With MACE-MPA-0 (machine-learned potential), we obtain for WVN2 (P-6m2) an elastic constant C44 of 132.7 GPa, a Poisson's ratio (Hill average) of 0.301, a longitudinal speed of sound in a polycrystal of 6.813 km/s, a transverse speed of sound in a polycrystal of 3.635 km/s and an elastic Debye temperature of 574.0 K.

With PBEsol, we obtain for RuWMo2 (Fm-3m, No. 225) an elastic constant C44 of 116.1 GPa, a Drude plasma energy (mean over directions) of 7.400 eV, a resistivity times mean free path, ρλ (mean over directions) of 4.888 10⁻¹⁶ Ω m², a Poisson's ratio (Hill average) of 0.356, a longitudinal speed of sound in a polycrystal of 5.662 km/s and a transverse speed of sound in a polycrystal of 2.679 km/s.

With PBEsol, we obtain for BN (F-43m) an elastic constant C44 of 459.8 GPa, a Poisson's ratio (Hill average) of 0.122, a Vickers hardness (empirical estimate) of 58.89 GPa, a longitudinal speed of sound in a polycrystal of 16.06 km/s, a transverse speed of sound in a polycrystal of 10.54 km/s and an elastic Debye temperature of 1906 K. Experimentally, it has a C44 of 480 GPa, a Poisson's ratio of 0.12 (cubic), a Knoop hardness of 4700 kgf/mm² (cubic, 298 K), a longitudinal speed of sound of 16420 m/s (zinc blende, average calculated from measured elastic moduli), a transverse speed of sound of 10780 m/s (zincblende, orientational average, from measured elastic moduli) and a Debye temperature of 1730 K (cubic, zinc blende).

Calculations on bct elemental tin (I4/mmm, No. 139) with PBEsol yield an elastic constant C44 of 23.76 GPa, a Drude plasma energy (mean over directions) of 11.34 eV, a Drude plasma energy (in the basal plane) of 11.46 eV, a Drude plasma energy (along c) of 11.11 eV, a resistivity times mean free path, ρλ (mean over directions) of 6.121 10⁻¹⁶ Ω m² and a resistivity times mean free path, ρλ (in the basal plane) of 5.970 10⁻¹⁶ Ω m².

Calculations on Ta3HfC4 (P4/mmm, No. 123) with PET-OMAD-S (machine-learned potential) yield an elastic constant C44 of 116.2 GPa, a Poisson's ratio (Hill average) of 0.263, a longitudinal speed of sound in a polycrystal of 5.946 km/s, a transverse speed of sound in a polycrystal of 3.370 km/s and an elastic Debye temperature of 498.4 K.

With PET-OMAD-S (machine-learned potential), we obtain for reidite (zirconium orthosilicate) (I41/a, No. 88) an elastic constant C44 of 91.39 GPa, a Poisson's ratio (Hill average) of 0.303, a longitudinal speed of sound in a polycrystal of 8.530 km/s, a transverse speed of sound in a polycrystal of 4.536 km/s and an elastic Debye temperature of 705.7 K. Measurements on ZrSiO4 (metamict zircon) find a transverse speed of sound of 4.086 km/s (298 K, metamict, Hill average of single-crystal constants, ultrasonic pulse). Measurements on ZrSiO4 (zircon, I41/amd) find a Poisson's ratio of 0.25 (298 K) and a Debye temperature of 725 K (from elastic constants). Measurements on ZrSiO4 (zircon, metamict) find a longitudinal speed of sound of 8.308 km/s (single crystal, 298 K, metamict (radiation-damaged), Hill average from single-crystal elastic constants, ultrasonic pulse).

With PET-MAD-S 1.6 (machine-learned potential), we obtain for TaWGe4 (P4/mmm, No. 123) an elastic constant C44 of 157.6 GPa, a Poisson's ratio (Hill average) of 0.163, a longitudinal speed of sound in a polycrystal of 5.340 km/s, a transverse speed of sound in a polycrystal of 3.390 km/s and an elastic Debye temperature of 445.2 K.

Calculations on ZrWN (P3m1, No. 156) with MACE-MPA-0 (machine-learned potential) yield an elastic constant C44 of 21.72 GPa, a Poisson's ratio (Hill average) of 0.398, a longitudinal speed of sound in a polycrystal of 4.693 km/s, a transverse speed of sound in a polycrystal of 1.934 km/s and an elastic Debye temperature of 271.4 K.

Calculations on RhIrAgCu (P3m1, No. 156) with PET-MAD-S 1.6 (machine-learned potential) yield an elastic constant C44 of 54.14 GPa, a Poisson's ratio (Hill average) of 0.300, a longitudinal speed of sound in a polycrystal of 4.545 km/s, a transverse speed of sound in a polycrystal of 2.431 km/s and an elastic Debye temperature of 333.1 K.

With SevenNet-l3i5 (machine-learned potential), we obtain for Ti2HfCN2 (I4mm) an elastic constant C44 of 136.2 GPa, a Poisson's ratio (Hill average) of 0.257, a longitudinal speed of sound in a polycrystal of 7.475 km/s, a transverse speed of sound in a polycrystal of 4.277 km/s and an elastic Debye temperature of 642.6 K.

Calculations on wurtzite beryllia (P63mc, No. 186) with PET-OMAD-S (machine-learned potential) yield an elastic constant C44 of 121.8 GPa, a Poisson's ratio (Hill average) of 0.222, a longitudinal speed of sound in a polycrystal of 11.51 km/s, a transverse speed of sound in a polycrystal of 6.883 km/s and an elastic Debye temperature of 1193 K. When it is measured, the C44 is 147.7 GPa (single crystal, 300 K), the Poisson's ratio is 0.26 (ceramic), the longitudinal speed of sound is 12.16 km/s (298 K), the transverse speed of sound is 7.3 km/s and the Debye temperature is 1261.8 K (wurtzite, 298 K, from elastic constants, Hill average of single-crystal constants, ultrasonic pulse).

Calculations on Heusler MgNi2In (Fm-3m, No. 225) with PBEsol yield an elastic constant C44 of 88.83 GPa and a Poisson's ratio (Hill average) of 0.339.